{"compound": "MgNbO6Ta", "space_group": "No. 113", "system": "neutral Ta antisite on the Mg site, supercell size: 36 atoms, reference: pure elements", "method": "GGA-PBEsol", "remark": "doubtful", "formation enthalpy [eV]": 1.89}
{"compound": "Li2Mg3As2S", "space_group": "P4/mmm", "system": "Si substituting for As, 1 in 8", "method": "revPBE+D3(BJ)", "remark": "doubtful: it includes the strain energy of another functional's geometry", "energy of substitution [eV]": 2.06}
{"compound": "Al2AsGa2N3", "space_group": "No. 8", "system": "(010)-oriented surface, 6.8 Å slab", "method": "GGA-PBE", "surface energy γ [J/m²]": 0.47}
{"compound": "LaNiPtSi2", "space_group": "No. 107", "system": "(100)-oriented surface, 8.3 Å slab", "method": "WC", "WF [eV]": 3.96}
{"compound": "ordered ZnS0.5Se0.5", "space_group": "No. 160", "system": "(11-20)-oriented surface, 5.9 Å slab", "method": "HSE06@PBE", "electron affinity [eV]": 3.45}
{"compound": "MoS3TaTe", "space_group": "No. 156", "system": "neutral vacant Mo site, supercell size: 24 atoms, reference: pure elements", "method": "PBE+D3(BJ)", "formation enthalpy [eV]": 6.54}
{"compound": "AuPbY", "system": "(110) thin film, thickness ~10 Å, Hg replacing the outermost Au atoms", "method": "optB86b-vdW", "D(E) averaged from about 0.2 eV below to about 0.2 eV above EF [states/eV per atom]": 0.668}
{"compound": "matlockite (ClFPb)", "space_group": "No. 129", "method": "GGA-PBEsol", "computed max. energy gap near EF [eV]": 3.275, "computed E_LUMO − E_HOMO [eV]": 3.275, "observed": "band gap 5.2 eV (single crystal, reflection spectroscopy)"}
{"compound": "CSTl2V", "space_group": "No. 187", "system": "(11-20)-oriented surface, 6.8 Å slab", "method": "r²SCAN+rVV10", "remark": "doubtful", "magnetic moment per atom [μB/atom]": 0.20}
{"compound": "ScTlS2", "space_group": "P63/mmc", "system": "(11-20) surface, 3.8 Å film", "method": "r²SCAN", "ionization potential [eV]": 6.06}
{"compound": "C5Si3Ti2", "space_group": "No. 156", "system": "neutral vacant Si site (site 1 of 3), periodic cell with 30 atoms", "method": "r²SCAN", "remark": "doubtful", "total spin magnetic moment of the cell [μB]": 1.953}
{"compound": "ordered Hf0.2Ti0.8N", "space_group": "No. 12", "system": "O substituting for N (next to 2 Hf and 4 Ti), site fraction 1/15", "method": "r²SCAN", "D(E) averaged from about 0.4 eV below to about 0.4 eV above EF [states/eV per atom]": 0.409}
{"compound": "SiC", "space_group": "Cm", "system": "neutral Si vacancy (site 5 of 5), 30-atom cell", "method": "WC", "remark": "doubtful", "D(E) averaged from about 0.4 eV below to about 0.4 eV above EF [states/eV per atom]": 0.084}
{"compound": "PdSeTe", "space_group": "No. 156", "system": "neutral vacant Te site, periodic cell with 27 atoms", "method": "GGA-PBE", "D(E) averaged from about 0.4 eV below to about 0.4 eV above EF [states/eV per atom]": 0.479}
{"compound": "Mg3Zn2O5", "space_group": "Immm", "system": "(001) surface, 7.5 Å film", "method": "PBE0@PBE", "computed band gap Eg [eV]": 3.38}
{"compound": "Al4N6ScY", "space_group": "No. 8", "method": "MACE-MPA-0 (machine-learned potential)", "speed of sound (shear waves, polycrystal) [km/s]": 4.862, "Debye temperature from elastic wave velocities [K]": 742.4}
{"compound": "FeNiPt2", "space_group": "No. 123", "system": "neutral vacant Fe site, supercell size: 32 atoms, reference: pure elements", "method": "PET-OMat-S (machine-learned potential)", "formation enthalpy [eV]": 1.33}
{"compound": "SC16 AsGa", "space_group": "No. 205", "system": "(001)-oriented surface, 10.6 Å slab", "method": "PW91", "remark": "doubtful: it includes the strain energy of another functional's geometry", "surface energy γ [J/m²]": 0.43, "observed": "AsGa (F-43m): surface energy 0.76 J/m² ((110) face, fracture surface energy)"}
{"compound": "Cd3Hg2S5", "space_group": "R3m", "system": "neutral Cd vacancy (site 3 of 3), 30-atom cell", "method": "GGA-PBEsol", "remark": "doubtful", "total spin magnetic moment of the cell [μB]": 0.305, "largest single-site spin moment (m_max) [μB]": 0.046}
{"compound": "InAl3N4", "space_group": "P3m1", "system": "(11-20) surface, 4.8 Å film", "method": "r²SCAN", "electron affinity [eV]": 3.90}
{"compound": "MoW5CoIr", "space_group": "Pmm2", "method": "PET-OMat-S (machine-learned potential)", "bulk modulus B [GPa]": 276}
{"compound": "Ge6Hf2Ni3Pt3Zr4", "space_group": "No. 115", "method": "GGA-PBEsol", "volume per atom [Å3/atom]": 17.8}
{"compound": "AlKO6Ti2", "space_group": "No. 38", "method": "HSE", "computed band gap Eg [eV]": 4.63}
{"compound": "InSbSeTe2", "space_group": "No. 160", "system": "two-dimensional (2D) nanosheet, 3-layer stack", "method": "PBE+D3(BJ)", "remark": "doubtful: the gap is so narrow that the bands may be inverted", "me* [m0]": 0.28}